First-principles data

| Crystal | Space group | Case | Functional | Remark | Result | experiment |
|---|---|---|---|---|---|---|
| Se5Te3W4 | P3m1, No. 156 | bismuth atom occupying a selenium lattice site (BiSe) (site 3 of 5), 1 of 15 replaced | DFT (r2SCAN) | doubtful: the moment doesn't fit the electron count, so bands are partly filled on this k-mesh | calculated largest spacing between adjacent energy levels near the Fermi level 0.588 eV; calculated E_LUMO − E_HOMO 0.000 eV | - |
| FeCo2Ni3 | C2/m | (100) surface, 6.0 Å film | DFT-PBEsol | - | workfunction 5.1 eV | - |
| AlGa2Sb3 | Cm, No. 8 | - | DFT (r2SCAN) | - | lattice parameter a 7.530 angstrom; b lattice parameter 13.05 angstrom; c lattice constant 4.354 angstrom | - |
| AsGa2N | P3m1, No. 156 | - | DFT-PBEsol | - | density of states within about 0.4 eV of the Fermi energy 0.139 states/eV per atom | - |
| IrPd3 | P21/m, No. 11 | (010) surface, 5.8 Å thick | DFT (LDA) | - | workfunction 5.4 eV | - |
| Ba2O6SnTi | Fm-3m, No. 225 | - | DFT-PBEsol | - | volume per atom 13 Å^3/atom | - |
| Co2Hf | Fd-3m, No. 227 | iron atom occupying a cobalt lattice site (FeCo), 1 of 16 replaced | DFT-PBEsol | - | lattice parameter a 6.765 angstrom; average nearest-neighbor distance at the 6-coordinate dopant site 2.378 angstrom; relative change in volume per atom 0.335 % | - |
| cubic AlN | F-43m, No. 216 | (110) surface, 4.6 Å thick | hybrid DFT (HSE06) | - | calculated minimum vertical band gap 3.350 eV | AlN (F-43m): smallest direct gap = 5.93 eV (film, spectroscopic ellipsometry) |
| S5SeW3 | Cm, No. 8 | two-dimensional structure, 2L | PET-OMAD-S+D3(BJ) (machine-learned potential) | - | cleavage energy 0.9 J/m^2 | - |
| In2AlGaSe4 | - | sheet | DFT-PBEsol | - | CBM depth below vacuum 3.8 eV | - |
| rutile SnO2 | P42/mnm | (100) surface, 4.8 Å film | DFT-PBEsol | - | ionization potential 8.0 eV | SnO2 (P42/mnm): ionisation energy = 8.6 eV |
| AlCu4 | R-3m, No. 166 | (0001) surface, 10.4 Å thick | revPBE | - | workfunction 4.2 eV | - |
| As5Ga2In3 | R3m, No. 160 | (11-20) surface, 6.3 Å thick | DFT (LDA) | - | CBM depth below vacuum 4.7 eV | - |
| C3Hf2Ti | I4/mmm, No. 139 | (001) surface, 13.5 Å thick | r2SCAN+rVV10 | - | surface energy σ 2.0 J/m^2 | - |
| Mg2ZnO3 | Immm | (001) surface, 13.6 Å film | DFT (r2SCAN) | - | ionization potential 4.6 eV | - |
| N2TaW | P3m1, No. 156 | (11-20) surface, 6.1 Å thick | DFT (LDA) | - | CBM depth below vacuum 4.0 eV | - |